Simulation summary

formula & symmetry & case & functional & remark & atomic volume [Å³/atom] & measured \\
\hline
In2Te5 & I4/m & - & DFT-HSE06 & - & 36 & In2Te5 (C2/c): volume 35.19 Å³/atom (diffraction) \\
Zr2Ni2GeSi & P4mm & - & r2SCAN+rVV10 & - & 15 & - \\
Sc$_4$AsP$_2$Te & Cmmm, no. 65 & - & DFT-HSE06 & - & 21 & - \\
Pd$_5$PtCu$_2$ & I4/mmm, no. 139 & - & r2SCAN+SOC & - & 14 & - \\
NiCo$_2$Sn$_2$ & P3m1, no. 156 & - & HSE03 & - & 15 & - \\
3C-SiC & F$\bar{4}$3m, no. 216 & +0.5% biaxial strain in the (110) plane & DFT-PBEsol & - & 10 & unstrained SiC (F-43m): volume 10.35 Å³/atom (diffraction) \\
PdSbAs & Pmn2$_1$, no. 31 & - & PET-OMat-S (machine-learned potential) & doubtful: it relaxed to a cell whose proportions differ from the given one's by over 8% & 22 & - \\
ordered K$_3$Au$_2$Br$_{0.5}$Cl$_{0.5}$ & I4/mmm, no. 139 & - & vdW-DF-C09 & - & 28 & - \\
Ga2AlAsSe3 & Cm & - & PBE0-1/3 & - & 24 & - \\
Ti$_2$Co & I4/mmm, no. 139 & at 2 GPa & HISS & - & 15 & Ti2Co (Fd-3m) at ambient pressure: volume 12.70 Å³/atom (diffraction) \\
ScAu2Sn & P4/mmm & - & DFT-r2SCAN & - & 20 & - \\
Rb2NaAlCl6 & #225 & - & DFT (LDA) & - & 24 & - \\
ordered Ga$_{0.5}$Al$_{0.5}$Sb & P3m1, no. 156 & - & DFT-r2SCAN & - & 29 & - \\
Ta$_3$NbAsN$_3$ & Cm, no. 8 & - & DFT-r2SCAN & - & 12 & - \\
CdGePSb & I2$_1$2$_1$2$_1$, no. 24 & - & PET-OMat-S+D3(BJ) (machine-learned potential) & - & 26 & - \\
RuCoNiAl3 & P4mm & -1% biaxial strain in the (001) plane & DFT-HSE06 & - & 12 & - \\
ScIrGa5 & P4/mmm & - & DFT-r2SCAN & - & 17 & - \\
W$_2$CSi & Pmn2$_1$, no. 31 & - & DFT-PBEsol & - & 13 & - \\
ScAlN2 & P4/mmm & -2.4% biaxial strain in the (001) plane & SCAN & - & 10 & - \\
rhombohedral KIO3 & R3m & - & DFT-r2SCAN & - & 18 & KIO3 (P1): volume 17.78 Å³/atom (diffraction) \\
W$_2$ZnO$_4$ & Fd$\bar{3}$m, no. 227 & -0.75% biaxial strain in the (111) plane & DFT-r2SCAN & - & 11 & - \\
CrB-type TaB & - & - & DFT (LDA) & - & 11 & volume 11.21 Å³/atom (diffraction) \\
Cs2TaOBrCl4 & I4mm & - & DFT-r2SCAN & - & 32 & - \\
ZnP2 & Pna21 & - & DFT-r2SCAN & - & 20 & ZnP2 (P41212): volume 19.99 Å³/atom (diffraction) \\
TlCoCl$_3$ & P6$_3$/mmc, no. 194 & - & DFT-PBEsol & - & 23 & - \\
ordered Sr$_{0.5}$Ca$_{0.5}$N$_2$ & C2, no. 5 & - & DFT-r2SCAN & - & 14 & - \\
Al2ZrO5 & Cmcm & -0.5% biaxial strain in the (001) plane & MACE-MPA-0 (machine-learned potential) & - & 12 & - \\
MgAs$_2$O$_6$ & C2/m, no. 12 & - & r2SCAN+D3(BJ) & - & 12 & - \\
NaLiMgCl$_4$ & P2/m, no. 10 & - & DFT-PBEsol & - & 21 & - \\
ordered AgZnAl$_{0.5}$Ga$_{0.5}$Te$_3$ & P1, no. 1 & - & DFT-r2SCAN & - & 30 & - \\
ordered Mg$_2$Sn$_{0.5}$Ge$_{0.5}$O$_4$ & P3m1, no. 156 & - & rigid-ion Morse (force field) & - & 12 & - \\
ordered Sc$_{0.75}$Al$_{0.25}$N & Pm$\bar{3}$m, no. 221 & at 8 GPa & MACE-MPA-0 (machine-learned potential) & - & 11 & - \\